Ba<sub>4</sub>AsO<sub>6</sub> [R-3c]
functional: GGA-PBEsol
volume per atom: 17.3 Å³ per atom

HgBi<sub>2</sub>O<sub>4</sub> [C2/m]
functional: MACE-MPA-0 (machine-learned potential)
volume per atom: 20.1 Å³ per atom

Y6O3N2 [C2/m]
functional: HSE
volume per atom: 15.6 Å³ per atom

UCoSn<sub>5</sub> [P4/mmm]
functional: LDA
volume per atom: 21.2 Å³ per atom

C<sub>6</sub>H<sub>8</sub>N<sub>2</sub>Se<sub>2</sub> [P2<sub>1</sub>/c]
functional: r²SCAN+D3(BJ)+SOC
volume per atom: 11.5 Å³ per atom

HgPbSSe [P2/m], at 6 GPa
functional: r²SCAN
volume per atom: 23.2 Å³ per atom

BaSrRhSi [R3m]
functional: GGA-PBEsol
volume per atom: 32.6 Å³ per atom

MoNi<sub>3</sub> [P6<sub>3</sub>/mmc]
functional: r²SCAN
volume per atom: 11.6 Å³ per atom
experiment: MoNi3 (Pmmn): volume = 11.90 Å³/atom (diffraction)